Simulation summary

GGA-PBE gives orthorhombic CsPd$_2$F$_5$ (#74) a lattice parameter a of 6.376 Å, a b of 8.097 Å, a unit-cell edge length c of 11.38 Å, a crystal density of 4.982 g/cm^3, an average nearest-neighbor distance of 2.198 Å and a min. Cs–1NN distance of 3.103 Å. When CsPd2F5 (Imma) is measured, a = 6.473, b = 7.853, c = 10.718 Å (diffraction, on the paper's own axes). r²SCAN gives monoclinic V$_3$Cu$_3$AlO$_8$ (#12) a largest atomic spin magnetic moment of 1.840 Bohr magnetons. AM05 predicts that nickeline (nickel monoarsenide) (under 5 GPa pressure) has a V/N of 13.3 A^3/atom. In the lab, NiAs (P63/mmc) at ambient pressure shows a volume of 14.07 Å³/atom (diffraction). GGA-PBE predicts that monoclinic Sn$_3$S$_2$Se (#15) has a formation energy of -0.42 eV per atom. r²SCAN predicts that Ga2AlN2P (P3m1) (-0.75% biaxial strain in the (0001) plane) has a density of states N(E) averaged over approximately E$_F$ ± 0.4 eV of 0.053 states/eV per atom, a strain-induced change in total energy of 1.412 meV atom⁻¹ and a half-trace of the in-plane stress tensor (compression negative) of -2.272 GPa. HSE gives InN (F-43m) a calculated VBM–CBM gap of 0.38 eV. In the lab, InN (F-43m) shows a band gap of 0.61 eV (zincblende, direct). GGA-PBEsol gives WSiC2 (P3m1) (P3m1 order with 38% unlike pairs) a density of states N(E) averaged over approximately E$_F$ ± 0.4 eV of 0.381 states/eV per atom and a ΔE relative to the P63mc configuration of -68.64 meV atom⁻¹. WC predicts that monoclinic TiCoNi$_2$Al$_4$ (#6) has a formation energy of -0.30 eV per atom. PET-OMAD-S (machine-learned potential) gives tetragonal Ta$_2$Si$_3$C$_5$ (#119) (under biaxial strain of -0.8% in the (001) plane) a V/N of 11.7 A^3/atom. MACE-MPA-0 (machine-learned potential) gives TaNbB2 (R-3m) a Hill-averaged shear modulus G$_H$ of 191.7 GPa, a Young's modulus E in the Hill approximation of 470.8 GPa, an elastic tensor component C$_{11}$ of 526.5 GPa, an elastic tensor component C$_{12}$ of 142.6 GPa, an elastic tensor component C$_{13}$ of 193.8 GPa and an elastic tensor component C$_{33}$ of 482.2 GPa. PBE+D3(BJ) predicts that trigonal TiPt$_3$S$_6$Se$_2$ (#156) has a V/N of 18.5 A^3/atom. PET-MAD-S 1.6 (machine-learned potential) predicts that monoclinic ordered Hf$_{0.25}$Zr$_{0.5}$Ti$_{0.25}$N (#12) (remark: without LO-TO splitting) has a top zone-centre optical mode of 548 1/cm. GGA-PBE gives MoPt2-type WPt$_2$ a V/N of 15.5 A^3/atom. HSE06@PBE predicts that orthorhombic PbCdSeTe (#25) has a calculated VBM–CBM gap of 0.96 eV. B3LYP predicts that tetragonal ordered PbS$_{0.8}$Se$_{0.2}$ (#119) has a calculated minimum direct band gap of 1.570 eV. MACE-MPA-0 (machine-learned potential) predicts that Fe5Co4Ni (P4/mmm) (remark: without LO-TO splitting) has a top zone-centre optical mode of 259 1/cm.